Calculations on anatase TiO2 with 1 Be for Ti and 1 interstitial Be in 8 formula units (lowest arrangement found, stress-free, space group P1, the ideal anatase cell's axes a ≤ b) with r2SCAN+rVV10 (remark: not checked against measurements) yield a lattice constant a of 3.768 angstrom, a lattice parameter b of 3.799 angstrom, a c of 9.493 angstrom, a formula-unit volume of 33.97 Å³ and a maximum lattice angle deviation from 90° of 0.9 °.
With PBEsol, we obtain for hexagonal wurtzite Al0.67Sc0.33N having Zn on 6.25% of its cation sites and compensating vacancies on 2.08% of its N sites (unstressed, disorder represented by a single Al29Sc16Zn3N47 quasirandom cell) (remark: not checked against measurements) an a of 3.281 angstrom and a lattice parameter c of 4.988 angstrom.
With r2SCAN+rVV10, we obtain for wz-AlN:Be,Zr with 4.17% Be and 4.17% Zr as percentages of all cation sites (unstressed, disorder represented by a single Al44Be2Zr2N48 quasirandom cell) (remark: not checked against measurements) an a of 3.118 angstrom and a lattice parameter c of 4.969 angstrom.
Calculations on the polar Pca2₁ phase of ZrO2 with 6.25 cat.% Dy and compensating vacancies on 1.56% of O sites (unstressed, disorder represented by a single Zr30Dy2O63 quasirandom cell) with r2SCAN+rVV10 (remark: not checked against measurements) yield an a of 5.283 angstrom, a lattice constant b of 5.077 angstrom and a lattice parameter c of 5.112 angstrom.
With r2SCAN, we obtain for rock salt GaN with Sc on 50% of the cation sites (stress-free, one quasi-random Ga24Sc24N48 cell) an a of 4.372 angstrom.
With PBEsol, we obtain for wz-AlN:Mg,Sn with 16.7% Mg and 16.7% Sn as percentages of all cation sites (unstressed, disorder represented by a single Al32Mg8Sn8N48 quasirandom cell) (remark: not checked against measurements) an a of 3.216 angstrom and a lattice parameter c of 5.146 angstrom.
Calculations on YMgTl (space group No. 189) with r2SCAN yield a lattice constant a of 7.543 angstrom and a c of 4.627 angstrom. In experiments on it, a = 7.505, c = 4.598 Å (diffraction).
Calculations on epsilon1-Cu3Ge (space group Pmmn) (with the a axis shorter than b) with PBEsol yield a lattice constant a of 4.1581 angstrom, a lattice parameter b of 5.2073 angstrom and a c of 4.5158 angstrom. In experiments on it, a = 4.2 Å (on the paper's own axes).